How well do first-principles methods describe C20S2F14 (C2/m)?

### Volume
| source | value | notes |
|---|---|---|
| r2SCAN+rVV10 | 11.72 Å³/atom | calculated |
| lab | 11.92 Å³/atom | 100 K, diffraction |